Simulation summary

According to SevenNet-0 (machine-learned potential), Cd4ZnS5 [I-4m2] has an E_f of -0.7 eV atom⁻¹.
At the r²SCAN level, MgWN2 [P63mc] shows an E_f of -0.7 eV atom⁻¹.
At the r²SCAN level, CaHgO₂ [P6₃/mmc] shows a static k value of 7.
According to r²SCAN, ScPt₂Si₂ [I4/mmm] has an E_f of -1.0 eV atom⁻¹.
At the SOGGA level, Co₂Ni₂GeSi [P4mm] shows an E_f of -0.4 eV atom⁻¹.
According to DFT-LDA, MoSi2 [Cmcm] has an average volume per atom of 13 Å3/atom. Experimentally, MoSi2 (I4/mmm) has a volume of 13.42 Å³/atom (diffraction).
At the r²SCAN level, Tl₂TiBr₆ [C2/m] (on the lattice of Tl2ZrBr6) shows a computed min. direct gap of 1.741 eV.
At the GGA-PBEsol level, Ba2RuRhGe2 [P-4m2] shows a length of lattice vector a of 4.291 Å, a unit-cell parameter c of 8.305 Å, a crystal density of 6.774 g cm⁻³ and a ⟨dNN⟩ of 2.749 Å.
At the vdW-DF-cx level, Ti₂Mo₂N₃ [I4/mmm] (remark: doubtful: it includes the strain energy of another functional's geometry) shows an E_f of -1.5 eV atom⁻¹.
At the r2SCAN+D3(BJ)-ATM level, Mo₄S₅Se₃ [Cm] shows an E_f of -0.9 eV atom⁻¹.
According to HISS, Zn₃GaO₄ [I-42m] has a computed Eg of 0.0 eV.
At the DFT-LDA level, Heusler ZrPd₂In shows an average volume per atom of 17 Å3/atom.
At the r²SCAN level, aluminium arsenide (+0.5% biaxial strain in the (111) plane) shows a strain energy per atom of 0.608 meV per atom and a ⟨σ∥⟩ (tension positive) of 0.857 GPa.
At the GAM level, Ta3Ga [P4/mmm] (remark: doubtful) shows an average electron speed at the Fermi level of 3.809 10⁵ m/s.
According to PET-OMAD-S+D3(BJ) (machine-learned potential), Zn2GeSiAs4 [I-4] has a c44 of 53.99 GPa, an isotropic Poisson ratio (VRH) of 0.268, a longitudinal wave speed cL in a polycrystal of 4.969 km/s, an isotropic aggregate VS of 2.798 km/s and a Debye temperature from elastic wave velocities of 334.8 K.
At the HSE level, full-Heusler TaFe2Al [Fm-3m] shows a computed min. direct gap of 1.810 eV.
According to B3PW91, ScGaAl2N4 [Cmmm] (+2% biaxial strain in the (100) plane) has a computed min. direct gap of 3.900 eV.
At the r²SCAN level, CaCrMnP₂ [I-4m2] (+3% biaxial strain in the (100) plane, other dimensions held) (remark: doubtful) shows a strain energy per atom of 15.05 meV per atom and a ⟨σ∥⟩ (tension positive) of 4.605 GPa.
At the AM05 level, HfTi₄NbN₆ [P4/mmm] shows a density of states within about 0.4 eV of the Fermi energy of 0.428 states/eV per atom.
At the SevenNet-0 (machine-learned potential) level, Cu₆SnGe [P-6m2] shows a B0 of 116 GPa.
At the rVV10 level, zirconium trisulphide [P2₁/m] (-3% uniaxial strain along [010]) shows an average volume per atom of 21 Å3/atom.
According to rVV10, Mo₄S₂Se₅Te [P3m1] (on the lattice of Ti4S2Se5Te) (remark: without LO-TO splitting) has a highest-frequency Γ mode without LO–TO splitting of 307 cm^-1.
At the LAK level, In₃Ga₅Se₅S₃ [P3m1] (at 1 GPa) shows a computed min. direct gap of 1.620 eV.
According to PET-MAD-S 1.6 (machine-learned potential), HfVCSi [Pmn2₁] has an average volume per atom of 14 Å3/atom.
At the rev-vdW-DF2 level, 2H-tungsten(IV) sulfide (-4.5% uniaxial strain along [1-100]) shows an average volume per atom of 18 Å3/atom. Experimentally, unstrained WS2 (P63/mmc) has a volume of 17.68 Å³/atom (diffraction).
At the HSE level, Hf₂TiTe₃H₆ [Cm] shows a computed Eg of 0.4 eV.
At the r²SCAN level, rutile SnO2 [P42/mnm] (+1.2% uniaxial strain along [100]) shows a unit-cell parameter c of 3.195 Å, a crystal density of 6.881 g cm⁻³, a ⟨dNN⟩ of 2.064 Å, a minimum first-shell distance around Sn of 2.064 Å, a first-shell Sn bond distance (max.) of 2.066 Å and a ⟨ε⊥⟩ of -0.447 %. Experimentally, unstrained SnO2 (cassiterite, P42/mnm) has a density of 6.95 g/cm³ (single crystal). Experimentally, unstrained SnO2 (tetragonal, P42/mnm) has a = 4.738, c = 3.187 Å.
At the HSE level, MgLa2Y [P4mm] (-1.6% biaxial strain in the (001) plane) shows a computed Eg of 0.0 eV.
According to DD-RSH-CAM, silicon(IV) bromide [I-42m] has a computed min. direct gap of 7.873 eV.
At the HSE level, Zr2RuCo3 [R-3m] shows a B0 of 210 GPa.
At the PET-MAD-S 1.6 (machine-learned potential) level, Ga₅B₃Sb₈ [R3m] shows a B0 of 62 GPa.
According to GGA-PBEsol, CaPdAuGa [R3m] has an average volume per atom of 20 Å3/atom.